Computed values

r²SCAN run on YZn2Ga2 [I4/mmm], at 4.5 GPa finished: volumetric change = -4.654 %
GGA-PBEsol run on TaNi5 [F-43m], -2.4% uniaxial strain along [111] finished: DOS within ~0.2 eV of EF = 0.730 states/eV per atom, energy difference ΔE with respect to the unstrained lattice = 7.024 meV/atom, axial stress under uniaxial loading (tensile positive) = -8.297 GPa
r²SCAN run on In2SnSTe2 [P3m1] finished: formation energy = -0.4 eV atom⁻¹
rVV10 run on Mo4TeSSe6 [Cm] (remark: doubtful) finished: CBM effective mass = 0.76 m₀
GGA-PBEsol run on calcium magnesium oxide (CaMgO2) [#59], biaxial ε∥ = +0.8%, (001) plane finished: energy difference ΔE with respect to the unstrained lattice = 1.275 meV/atom, mean in-plane stress (negative in compression) = 2.196 GPa
r²SCAN run on MgHg4Se4Te [#119], under biaxial strain of +3.6% in the (001) plane, other dimensions fixed (remark: without LO-TO splitting) finished: highest phonon wavenumber at q = 0 (without LO–TO splitting) = 248 cm⁻¹
TM run on B3As2Sb [#44], under uniaxial strain of -1.5% in the [010] direction finished: average volume per atom = 15 Å³ per atom
PET-OMat-S (machine-learned potential) run on BiSeO [#139] finished: bulk modulus B0 = 68 GPa
GGA-PBEsol run on TaRh2Al3 [#99], in the TaAg2Al3 lattice (remark: doubtful: a control may not isolate what it is meant to, or may not be quite as described) finished: DOS within ~0.2 eV of EF = 0.520 states/eV per atom, Drude plasma energy ħω_p averaged over directions = 4.019 eV, bare in-plane plasma frequency ωp,ab = 3.843 eV, ωp ∥ c = 4.349 eV, direction-averaged ρλ = 14.99 10⁻¹⁶ Ω m², resistivity–mean free path product in the basal plane = 15.40 10⁻¹⁶ Ω m²
BEEF-vdW run on SnZr2Se3Te3 [#8] finished: DOS within ~0.2 eV of EF = 0.270 states/eV per atom
GGA-PBEsol run on TiPt6Pd [#123], biaxial ε∥ = -2%, (001) plane finished: calculated VBM–CBM gap = 0.0 eV
DFT-LDA run on BiAsO4 [I41/a] finished: average volume per atom = 13 Å³ per atom [experimental value: volume 12.58 Å³/atom (diffraction)]
PBEsol+D3(BJ) run on SrZnAgSn2 [#119], in the SrMgAgSn2 lattice finished: DOS within ~0.2 eV of EF = 0.224 states/eV per atom
DFT-LDA run on LiZrIrSn [#216] finished: CBM effective mass = 0.53 m₀
r²SCAN run on CuInSiS4 [#82], biaxial ε∥ = +1%, (001) plane finished: (001) out-of-plane strain = -1.247 %
GGA-PBEsol run on KNa2ZnH5 [#71], biaxial ε∥ = -1%, (001) plane finished: lowest zone-center optical phonon frequency (negative if imaginary) = 86.99 cm⁻¹, mean electronic dielectric constant ε∞ = 4.497, directionally averaged long-wavelength refractive index = 2.121